BaAgMgF6 [C2/m, No. 12] by r2SCAN → volume 14.8 Å³/atom
LiSrNb2O6F [I-4m2, No. 119] by r2SCAN → volume 13.5 Å³/atom
Pd8In [I4/mmm, No. 139] by r2SCAN → volume 15.3 Å³/atom
Mn2FeSnN [P4/mmm, No. 123] by r2SCAN → volume 13.2 Å³/atom
Ce2CdZnAs2O2 [P-4m2, No. 115] by r2SCAN → volume 19.5 Å³/atom
C10H13N3O [P-1, No. 2] by r²SCAN+rVV10 → volume 8.5 Å³/atom
Sn2OF2 [C2/m, No. 12] by r²SCAN+rVV10 → volume 18.0 Å³/atom; vs expt.: volume = 18.87 Å³/atom (diffraction)
La2WC2 [P42/mnm] by r2SCAN → volume 18.2 Å³/atom
Y6As2Te3Se [C2/m, No. 12] by r²SCAN+rVV10 → volume 26.5 Å³/atom
VRh4Pt2 [C2/m, No. 12] by r2SCAN → volume 14.0 Å³/atom
NaBi3O2(PO4)2 [P1] by r2SCAN → volume 14.1 Å³/atom
La8NTe3S3 [R-3m, No. 166] by r²SCAN+rVV10 → volume 30.1 Å³/atom